* Mg3CuNi2 [P-3m1, trigonal]: LDA volume 13.6 Å³ per atom
* HfTi2InB [P4/mmm]: AM05 volume 16.8 Å³ per atom
* Ca3N2 [P-3m1, trigonal], (10-10) biaxial strain, ε = -1.2%: r2SCAN+D3(BJ)-ATM volume 16.7 Å³ per atom
* Ga5InP3Sb3 [P3m1, trigonal]: optPBE-vdW volume 26.6 Å³ per atom
* Al4CuPtRh2 [R-3m, rhombohedral]: PET-OMat-S (machine-learned potential) volume 13.7 Å³ per atom
* IrLiK2H6 [P-3m1, trigonal]: LDA+SOC volume 13.0 Å³ per atom
* TiCu2Ag [I-4m2, tetragonal]: LDA volume 13.4 Å³ per atom
* PtCu [P4/mmm, tetragonal]: MACE-MPA-0 (machine-learned potential) volume 13.8 Å³ per atom
* Ga5InSb6 [P-4m2, tetragonal]: GGA-PBEsol volume 29.5 Å³ per atom
* TiTa2AlC2 [P63/mmc]: PET-MAD-S 1.6 (machine-learned potential) volume 12.9 Å³ per atom
* TlHg2LiSe2S2 [C2, monoclinic]: MACE-MPA-0 (machine-learned potential) volume 27.5 Å³ per atom
* TiSiC2 [R3m, rhombohedral], -1% strain applied along the [0001] axis: PET-OMat-S (machine-learned potential) volume 11.9 Å³ per atom
* CdCaSrI6 [P312, trigonal]: rVV10 volume 40.6 Å³ per atom
* Al2ScYN4 [R3m, rhombohedral], (10-10) biaxial strain, ε = -0.8%: SevenNet-0 (machine-learned potential) volume 10.9 Å³ per atom
* ZnNa3F6 [R3, rhombohedral]: BEEF-vdW volume 13.9 Å³ per atom
* Ga2PdRu [P4/mmm, tetragonal]: PET-MAD-S 1.6 (machine-learned potential) volume 13.8 Å³ per atom
* ordered Ba0.5Sr0.5F2 [P4/nmm, tetragonal], 2:2 superlattice: r²SCAN volume 17.9 Å³ per atom
* Ti2LaBaO6 [P4/mmm, tetragonal]: optPBE-vdW volume 12.8 Å³ per atom
* FePrSi [P4/nmm, tetragonal]: GGA-PBEsol volume 17.5 Å³ per atom
* ordered ZnSe0.5Te0.5 [P3m1, trigonal]: r2SCAN+SOC volume 25.6 Å³ per atom
* Al6TaCu [P4/mmm, tetragonal]: r²SCAN volume 15.2 Å³ per atom
* Nb2Ni3Pt [C2]: GGA-PBEsol volume 13.4 Å³ per atom
* ordered Cd0.75Hg0.25S [R3m, rhombohedral]: PET-OMat-S (machine-learned potential) volume 26.3 Å³ per atom
* MgI2 [R-3m, rhombohedral]: r2SCAN+D4+SOC volume 35.1 Å³ per atom [observed: MgI2 (P-3m1): volume 34.18 Å³/atom (150 K, diffraction)]
* Li3TaO4 [I-42m]: optB86b-vdW volume 11.5 Å³ per atom [observed: Li3TaO4 (C2/c): volume 9.43 Å³/atom (293 K, diffraction)]
* Nb [Im-3m, cubic], (001) biaxial strain, ε = +2%: r²SCAN volume 18.3 Å³ per atom [observed: unstrained Nb (Im-3m): volume 18.07 Å³/atom (diffraction)]
* BiCuSrTe3 [P21/m, monoclinic]: PET-OMat-S (machine-learned potential) volume 32.7 Å³ per atom
* Ta4BN [I-4m2, tetragonal]: SevenNet-l3i5 (machine-learned potential) volume 14.1 Å³ per atom
* NiAl [P213]: r2SCAN+SOC volume 12.0 Å³ per atom [observed: NiAl (Pm-3m): volume 11.96 Å³/atom (diffraction)]
* CdSe [P42/mnm]: WC volume 30.3 Å³ per atom [observed: CdSe (P63mc): volume 28.05 Å³/atom (diffraction)]
* Al2PtMo [P4/mmm, tetragonal], (001) biaxial strain, ε = -1%: HSE volume 14.4 Å³ per atom
* A15 V3Pt [Pm-3n], +1.5% uniaxial strain along [110]: r²SCAN volume 13.8 Å³ per atom [observed: unstrained V3Pt (Pm-3n): volume 13.95 Å³/atom (diffraction)]